The (001) surface of Pd2Ge3 (palladium germanide) (space group Pnma) (t_film = 9.5 Å) was studied in optPBE-vdW, where its work function equals 4.7 eV.

intermetallic Mg4AgGa5(101) surface (space group P4/mmm) (t_film = 8.9 Å) was studied in HSE06 (remark: doubtful: it includes the strain energy of another functional's geometry), where its surface energy σ equals 0.8 J/m².

Within r2SCAN, a neutral Ca vacancy in Ca2RhPt3 (space group R-3m) (24-atom cell, from the pure elements) is found to have a formation energy E_f of 2.8 eV.

Within HSE06+D3(BJ), Zr2Ta2Se7S (space group Pm) (near configuration) is found to have a density of states within about 0.4 eV of the Fermi energy of 0.301 states/eV per atom.

Within r2SCAN+SOC, KPbF2Br (space group Cmcm) (remark: doubtful: it includes the strain energy of another functional's geometry) is found to have an E_form of -2.3 eV/atom.

InAl5As6 (indium aluminum arsenide) (space group C2) was studied in PET-OMAD-S (machine-learned potential), where its Debye temperature derived from elastic moduli equals 331.7 K.

Within B3LYP, LiInSi2O6 pyroxene is found to have a calculated max. energy gap near EF of 6.007 eV and a calculated E_LUMO − E_HOMO of 6.007 eV.

A neutral Pb vacancy (site 4 of 4) in Pb4Sn3S6Se (space group Cm) (42-atom cell, from the pure elements) was studied in PBEsol (remark: doubtful), where its formation energy E_f equals 1.1 eV.

The (110) surface of Ag4SnSb (space group P4/mmm) (7.8 Å film) was studied in HSE06 (remark: doubtful: it includes the strain energy of another functional's geometry), where its surface energy σ equals 0.4 J/m².

Within r2SCAN, intermetallic Ag3Cu7 (space group P4/mmm) is found to have a volume per atom of 13 Å^3/atom.

Within PBEsol, Ga_Ge (site 1 of 3) in Sr2PdNi3Ge4 (strontium palladium nickel germanide) (space group C222) (1 out of 12) is found to have a substitution energy E_sub of 0.1 eV.

The (100) surface of YPt2GaSi (yttrium platinum gallium silicide) (space group P4/nmm) (t_film = 8.3 Å) was studied in r2SCAN, where its density of states within about 0.2 eV of the Fermi energy equals 0.447 states/eV per atom.

chalcopyrite AgGaTe2 was studied in LDA, where its calculated max. energy gap near EF equals 0.249 eV and its calculated E_LUMO − E_HOMO equals 0.249 eV. Experimentally, it has a band gap of 1.32 eV.

Within PBEsol, a (100)-oriented film of intermetallic Pd4AgSn (~8 Å thick, indexed on the ordered crystal's axes, outermost Pd replaced by Cu) is found to have a work function of 4.5 eV.

intermetallic SrZn (space group Pnma) was studied in r2SCAN+D3(BJ)-ATM, where its volume per atom equals 31 Å^3/atom.

Sr5N2S2 (space group C2/m) was studied in r2SCAN, where its average electron effective mass equals 0.32 m_e.